BaMg4Ge3 (P4/mmm): theory against experiment

Lattice constant a
- calculated, r2SCAN: 4.632 Å
- expt.: 4.633 Å

Lattice constant c
- calculated, r2SCAN: 8.733 Å
- expt.: 8.746 Å